{"compound": "cadmium zinc selenide CdZnSe₂", "space_group": "P3m1", "system": "(112̄0) surface, 8.2 Å slab", "measured": "bulk CdZnSe2 (alloy, F-43m): band gap 2.1 eV (experimental value quoted from Adachi's 2009 compilation)", "method": "PBEsol+D3(BJ)", "calculated lowest direct bandgap [eV]": 1.716}
{"compound": "Co2GeSi", "space_group": "P21", "method": "SevenNet-0 (machine-learned potential)", "formation enthalpy [eV atom⁻¹]": -0.41}